DFT results

With HSE06, we obtain for CaRuRhAs2 (I-4m2) a calculated energy gap of 0.00 eV. With GW (G₀W₀@HSE06), we obtain for wurtzite GaN (P63mc) a calculated energy gap of 3.61 eV. Experimentally, it has a band gap of 3.39 eV (bulk). Calculations on AsCdInS (R3m, No. 160) (-1.5% uniaxial strain along [0001]) with B3PW91 yield a calculated energy gap of 1.14 eV. Calculations on Al₃GaN₂P₂ (P3m1, No. 156) (+3% biaxial strain in the (0001) plane) with HSE06 yield a calculated energy gap of 0.38 eV. Calculations on HgCd3S3Te (R3m) (on the lattice of HgZn3S3Te) with HSE06 yield a calculated energy gap of 0.27 eV. Calculations on As₄MoTaW₂ (Pmm2, No. 25) (on the lattice of TaW2MoP4) with rev-vdW-DF2 yield a calculated energy gap of 0.00 eV. Calculations on SSeSnSr (P4/mmm, No. 123) with TASK yield a calculated energy gap of 0.62 eV. Calculations on AlAs₃In₃Sb (Pmm2, No. 25) (at 2 GPa) with r2SCAN yield a calculated energy gap of 0.37 eV. With DSH+SOC, we obtain for Ga2TaAsO8 (Cmmm) (-3.6% biaxial strain in the (010) plane, other dimensions held) a calculated energy gap of 4.83 eV. With DD-r²SCANH+SOC, we obtain for Cl₂F₂La₂Se (R-3m, No. 166) a calculated energy gap of 4.53 eV. Calculations on SrAg2Te2 (P-3m1) (on the lattice of CaAg2Te2) with r²SCANh yield a calculated energy gap of 2.02 eV. With HSEsol, we obtain for B1 scandium mononitride (+1.5% uniaxial strain along [111]) a calculated energy gap of 0.74 eV. Measurements on unstrained ScN (rock salt, Fm-3m) find a band gap of 1.2 eV (ARPES).